tetragonal ordered Sc0.5In0.5N (space group P4/mmm) was studied in DFT-PBE, where its bulk modulus equals 178 GPa.
orthorhombic CdZnSSe (space group Pmm2) (under biaxial strain of -0.8% in the (001) plane) was studied in HSE06@PBE, where its calculated smallest direct gap equals 1.752 eV. In the lab, Cd0.5Zn0.5S0.5Se0.5 (wurtzite, P63mc) shows a band gap of 2.45 eV (film, 300 K, optical transmission).
Zn2SeTe (space group P3m1) (+1.5% shear strain between [1-100] and [0001]) was studied in MACE-MPA-0 (machine-learned potential) (remark: without LO-TO splitting), where its top optical phonon equals 190 cm-1.
Within DFT-PBE, orthorhombic Er3Co3Hg (space group Cmcm) is found to have a lattice constant a of 4.223 Å, a lattice constant b of 9.851 Å and a lattice constant c of 13.00 Å.
Within DFT-PBE, hexagonal Na2Be3S4 (space group P-6m2) (under biaxial strain of +2.4% in the (0001) plane) is found to have a mean electron mass of 0.61 m_e.
Within SevenNet-l3i5 (machine-learned potential), B2 VRu (under biaxial strain of -1% in the (001) plane) is found to have a volume of 13.6 Å³/atom. As measured, unstrained VRu (Pm-3m) has a volume of 13.37 Å³/atom (diffraction).
wurtzite AlN (space group P63mc) was studied in DFT-HSE06, where its calculated smallest direct gap equals 5.866 eV. Experiment gives it a band gap of 6.2 eV (wurtzite, 298 K).
Within SevenNet-0 (machine-learned potential), orthorhombic ordered Zr0.5Ti0.5H (space group Pmmm) (+3% strain applied along the [010] axis) is found to have a volume of 11.6 Å³/atom.